First-principles data

B3 Cr5 (space group I4/mcm, tetragonal), at the r²SCAN equilibrium geometry | RPA | formation energy per atom -0.40 eV atom⁻¹ [expt.: formation enthalpy = -248.9 kJ/mol (tetragonal, 298 K)]
A15 Mo3Al (space group Pm-3n, cubic) | MACE-MPA-0 (a learned potential that was trained on PBE), at its own relaxed structure and not DFT's | formation energy per atom -0.24 eV atom⁻¹
gamma(H)-Bi2MoO6 | revPBE (remark: it relaxed far from the starting structure) | formation energy per atom -1.51 eV atom⁻¹
TlSe-type TlS | OFR2 | formation energy per atom -0.29 eV atom⁻¹ [expt.: formation enthalpy = -52.72 kJ/mol (298 K)]
GdPd3 (space group Pm-3m) | r2SCAN+rVV10 | formation energy per atom -0.86 eV atom⁻¹ [expt.: formation enthalpy = -319 kJ/mol (powder, direct synthesis calorimetry)]
zircon-type LuVO4 (space group I41/amd) | GGA-PBE | formation energy per atom -2.98 eV atom⁻¹
cubic Laves phase HfCo2 | BLYP | formation energy per atom -0.35 eV atom⁻¹ [expt.: formation enthalpy = -118 kJ/mol (by direct synthesis calorimetry)]
Au1 Cl3 (space group P21/c, monoclinic) | PBE0 | formation energy per atom -0.31 eV atom⁻¹ [expt.: formation enthalpy = -118.4 kJ/mol (298 K)]